compound  space group  system  theory  remark  result  experiment
RuNiCu₂  #8  (100) in-plane biaxial strain of -2%  PET-OMat-S (machine-learned potential)  -  energy relative to the unstrained cell 11.64 meV/atom; mean in-plane stress, positive in tension -7.958 GPa  -
CuAu-ordered GaAlN2  P-4m2  -1% uniaxial strain along [001]  PBEsol  -  energy relative to the unstrained cell 0.576 meV/atom; uniaxial stress, positive in tension -1.624 GPa  -
alpha-germanium(IV) nitride  -  -  mBJ  -  electron effective mass 0.31 m_e  -
PdAu₄Cu₃Sn₄  #12  -  LDA  -  volume 17.4 Å³/atom  -
SrMgNi₄O₈  #119  collinear AFM, moments changing sign from one (100) plane to the next  PBEsol+U  -  magnetic moment 0.00 μB/atom  -
CaPbTi₂O₆  #123  -  PBE  -  lattice constant a 3.922 Å; lattice constant c 7.858 Å; density 6.031 g/cm³; mean distance to the nearest neighbour 2.110 Å  -
Zn₃In₂S₆  #156  [11̄00] axis strained uniaxially by +2.25%  PET-OMat-S+D3(BJ) (machine-learned potential)  -  volume 21.6 Å³/atom  unstrained Zn3In2S6 (P3m1): volume = 22.29 Å³/atom (diffraction)
6H-germanium carbide  -  initially P63mc  GFN1-xTB (tight binding)  -  energy relative to the P63/mmc structure -147.2 meV/atom  -
Cu₂InAlO₄  #162  -  revPBE+D3  doubtful: it includes the strain energy of another functional's geometry  energy relative to the P-3m1 order -61.50 meV/atom  -
TiTaNi₄  #216  -  EAM (force field)  -  shear modulus (Hill average) 70.30 GPa; Young's modulus (Hill average) 184.7 GPa; elastic constant C11 241.0 GPa; elastic constant C12 126.9 GPa; elastic constant C44 80.84 GPa  -
TaC (tantalum monocarbide)  #156  -  LDA  doubtful: it includes the strain energy of another functional's geometry  formation energy 0.59 eV/atom  TaC (Fm-3m): formation enthalpy = -146.5 kJ/mol (298 K)
Co3NiSi4  P21  +4.5% biaxial strain in the (100) plane  PBE  doubtful: the average over energy may be far from the value at the Fermi level itself, and can even change the other way  density of states within about 0.4 eV of the Fermi level 0.407 states/eV per atom  -
Ge3Si  P3m1  +2.4% uniaxial strain along [11-20]  GFN1-xTB (tight binding)  -  energy relative to the unstrained cell 3.702 meV/atom; uniaxial stress, positive in tension 2.079 GPa  -
W₂TaReS₈  #187  -  PBE+D3(BJ)  doubtful  largest spin moment on one atom 0.412 μB  -
alpha-PbO2-type magnesium dihydride  -  (001) in-plane biaxial strain of +2%  GW (G0W0@PBEsol)  -  calculated band gap 5.51 eV  -
CdHg₂ZnTe₄  #25  [001] axis strained uniaxially by -2.4%  r²SCAN  -  longest distance from Hg to its first shell of neighbours 2.840 Å; mean transverse strain 0.943 %  -
HfWZn6  P4/mmm  -  LDA  -  density of states within about 0.2 eV of the Fermi level 0.285 states/eV per atom  -
LiMn₆In₃Sb₃  #187  -  PBEsol  -  formation energy 0.03 eV/atom  -
MoP (molybdenum monophosphide)  #187  -  r²SCAN  -  formation energy -0.70 eV/atom  -
InGaN2  P3m1  -  PBE+D3(BJ)  -  volume 13.8 Å³/atom  -
BaSrTi₂O₆ (BST 50/50)  #6  [100] axis strained uniaxially by +3%  rigid-ion Morse (force field)  doubtful  volume 12.6 Å³/atom  -
CsCl-type lithium auride  -  [001]–[110] shear strain: +3.6%  PET-OMat-S (machine-learned potential)  -  energy relative to the unstrained cell 2.290 meV/atom; shear stress 1.341 GPa  -
TaIrO₄  #14  -  LAK  -  calculated smallest direct gap 0.891 eV  -
MnFeCo₂  #123  -  MEAM (force field)  -  lowest optical phonon at the zone centre (negative if imaginary) 196.8 cm⁻¹  -
GePb₃  #115  -  PET-MAD-S 1.6 (machine-learned potential)  without LO-TO splitting  highest zone-center phonon 182 cm-1  -
SnO₂ (stannic oxide)  #141  at the lattice parameters of TiO₂  PBE  -  calculated smallest direct gap 4.181 eV  SnO2 (P42/mnm): band gap = 3.6 eV (n-type)
RuPt₄  #139  (001) in-plane biaxial strain of +0.75%  PBE  doubtful  density of states within about 0.2 eV of the Fermi level 1.284 states/eV per atom; energy relative to the unstrained cell 1.919 meV/atom  -
Ag₃P (trisilver phosphide)  #194  -  PBE  -  density of states within about 0.2 eV of the Fermi level 0.167 states/eV per atom  -
BaSn₂Bi₂  #164  -  LDA  -  formation energy -0.33 eV/atom  -
Ba₂HfTe₄  #139  (001) in-plane biaxial strain of +0.8%  PBEsol  -  strain normal to the (001) plane -0.438 %  -
Cs₂ClBr  #123  (001) in-plane biaxial strain of +2.4%  PBEsol  -  calculated smallest direct gap 4.561 eV  -
CuAlCl₄ (cuprous aluminum chloride)  #10  [100] axis strained uniaxially by -1.2%  HSE06  -  calculated smallest direct gap 3.664 eV  unstrained CuAlCl4 (P-42c): optical gap = 4.39 eV (powder, diffuse reflectance)